{"formula": "MoP", "sg": "Pnma", "xc": "HSEsol", "atomic volume [Å³ per atom]": 13.9, "measured": "MoP (P-6m2): volume = 14.35 Å³/atom (diffraction)"}
{"formula": "Mo2RuCu", "sg": "P4mm", "case": "(110) surface, 6.7 Å film", "xc": "SOGGA", "remark": "doubtful: it includes the strain energy of another functional's geometry", "γ_surf [J m-2]": 2.57}
{"formula": "In₈N₃Sb₅", "sg": "Cm, monoclinic", "case": "neutral V_In defect (site 1 of 8), 48-atom cell", "xc": "GGA-PBEsol", "DOS near E_F (about ±0.4 eV) [states/eV per atom]": 0.280}
{"formula": "Al₂InPSb₂", "sg": "Cm, monoclinic", "xc": "GGA-PBEsol", "DOS near E_F (about ±0.4 eV) [states/eV per atom]": 0.071}
{"formula": "MnZn₄Zr", "sg": "F4̄3m, cubic", "xc": "r²SCAN", "DOS near E_F (about ±0.4 eV) [states/eV per atom]": 0.514, "spin polarization ratio near the Fermi energy [%]": -42.70, "maximum local spin moment [μ_B]": 3.416}
{"formula": "F₆OsRb₂(111) surface", "sg": "Fm3̄m, cubic", "case": "14.9 Å film", "xc": "HSE12", "maximum local spin moment [μ_B]": 1.708}
{"formula": "AlCoTiV", "sg": "F4̄3m, cubic", "xc": "PBEsol+SOC", "maximum local spin moment [μ_B]": 2.104, "maximum absolute local orbital moment [μ_B]": 0.008}
{"formula": "O₁₂Ti₆W(101̄1) surface", "sg": "R3̄, rhombohedral", "case": "11.3 Å film", "xc": "r²SCAN", "workfunction [eV]": 4.43}
{"formula": "In₈Sn₃", "sg": "C2/m, monoclinic", "xc": "GAM", "DOS near E_F (about ±0.4 eV) [states/eV per atom]": 0.475}
{"formula": "PtRh₂(100) surface", "sg": "I4/mmm, tetragonal", "case": "9.5 Å film", "xc": "GGA-PBEsol", "workfunction [eV]": 4.92}
{"formula": "V2CdCl6", "sg": "C2/m", "case": "Ti substituting for V, 1 in 6", "xc": "r2SCAN+rVV10", "remark": "not the ground state", "lattice parameter along the a axis [angstrom]": 13.21, "unit-cell parameter b [angstrom]": 3.690, "lattice parameter c [angstrom]": 8.636, "average nearest-neighbor distance at the 6-coordinate dopant site [angstrom]": 2.541, "relative change in volume per atom [%]": 0.703}
{"formula": "Ag₄Hg₂S₃SeSn₂Te₄", "sg": "Cm, monoclinic", "xc": "GGA-PBEsol", "mean Se–neighbor distance (4 nearest neighbors) [angstrom]": 2.639, "mean S–neighbor distance (4 nearest neighbors) [angstrom]": 2.528}
{"formula": "GaGeInTe₃", "sg": "P3m1, trigonal", "case": "neutral Teᵢ defect, 24-atom cell, from the pure elements", "xc": "MS0", "remark": "doubtful: it includes the strain energy of another functional's geometry", "E_form [eV]": 2.56}
{"formula": "Li2ZnGeS4", "sg": "Pc", "case": "In substituting for Ge, 1 in 4", "xc": "PET-OMat-S+D3(BJ) (machine-learned potential)", "substitution energy [eV]": 0.67}
{"formula": "BiCo₂MgO₆", "sg": "R3, rhombohedral", "case": "neutral V_Co defect (site 1 of 2), 40-atom cell", "xc": "r²SCAN", "average outward breathing displacement of the defect's nearest neighbours [angstrom]": 0.118, "largest displacement magnitude among host-lattice atoms [angstrom]": 0.249}
{"formula": "CoNi2AgAl4", "sg": "P4/mmm", "case": "neutral Ni-on-Ag antisite, 32-atom cell", "xc": "r²SCAN", "DOS near E_F (about ±0.4 eV) [states/eV per atom]": 0.337, "spin polarization ratio near the Fermi energy [%]": -12.04, "maximum local spin moment [μ_B]": 1.154}